Simulation summary

| crystal | space group | theory | result | experimental value |
|---|---|---|---|---|
| TiHfSbSe6 | P2/m, No. 10 | r2SCAN+rVV10 | formation energy per atom -1.00 eV per atom | - |
| Mo3N20 (1 0 0) surface | I41/amd, No. 141 | r²SCAN | specific surface energy 0.21 J/m^2 | - |
| Ga3Cu5Cr2 | Pmmm, No. 47 | r²SCAN | formation energy per atom -0.01 eV per atom | - |
| spinel Ti3N4 | - | r²SCAN | formation energy per atom -1.57 eV per atom | - |
| sillimanite (Al2SiO5) | - | r²SCAN | mass density 3.24 g/cm³; energy relative to the most stable decomposition products -1 meV atom⁻¹; crystal binding energy relative to isolated atoms 6.46 eV per atom | density = 3.24 g/cm³ (sillimanite, specific gravity) |
| CoScGe | P-62m, No. 189 | r²SCAN | mass density 6.26 g/cm³; energy relative to the most stable decomposition products 21 meV atom⁻¹; DOS at E_F 0.29 per eV per atom | - |
| ZnHgMg2Te4 | I-4, No. 82 | r2SCAN+rVV10 | bulk elastic modulus 43 GPa | - |
| MnAuGa | P63/mmc | r²SCAN | elastic shear modulus 37 GPa; E 100 GPa | - |
| AuFeZnSe3 | P4/nmm, No. 129 | r2SCAN+rVV10 | formation energy per atom -0.18 eV per atom | - |
| GaAlTe2 | I-42d | r2SCANh | magnetic moment 0.00 μB per atom | - |
| SnMg2GeP4 | Pc, No. 7 | r²SCAN | magnetic moment 0.00 μB per atom | - |
| post-perovskite MgGeO3 | Cmcm | HSE06 | theoretical direct gap E_g^dir 4.75 eV | MgGeO3 (Pbca): optical gap = 5.68 eV (polycrystal, 295 K, diffuse reflectance) |